First-principles data

## NiV3Sb5 (P21, monoclinic)
r2SCAN+rVV10 results
volume: 20.8 Å³ per atom

## RuRhBiO6 (Cc, monoclinic)
r2SCAN+rVV10 results
volume: 11.5 Å³ per atom

## La2Si2O7 (C2/m)
DFT-HSE06 results
volume: 14.7 Å³ per atom
experimental value: La2Si2O7 (P-1): volume = 13.17 Å³/atom (diffraction)

## MoRuF6 (Imma, orthorhombic)
r2SCAN+U results
volume: 19.4 Å³ per atom

## ZnMg2O3 (Imm2, orthorhombic)
DFT-r2SCAN results
volume: 11.8 Å³ per atom

## NaCl-type iron mononitride
DFT-r2SCAN results
volume: 9.4 Å³ per atom
experimental value: FeN (F-43m): volume = 9.99 Å³/atom (diffraction)

## IrAl2O6 (P-31c, trigonal)
DFT-r2SCAN results
volume: 9.4 Å³ per atom

## LiBC (P-6m2)
DFT-r2SCAN results
volume: 7.7 Å³ per atom

## MnSrSO6 (P312, trigonal)
r2SCAN+U results
volume: 11.7 Å³ per atom

## VTa2O7 (P21/c, monoclinic)
r2SCAN+U+rVV10 results
volume: 12.9 Å³ per atom

## Mn2LiN3 (R-3m, rhombohedral)
DFT-r2SCAN results
volume: 10.1 Å³ per atom

## LaAgRuO4 (Pmc21)
DFT-r2SCAN results
volume: 14.3 Å³ per atom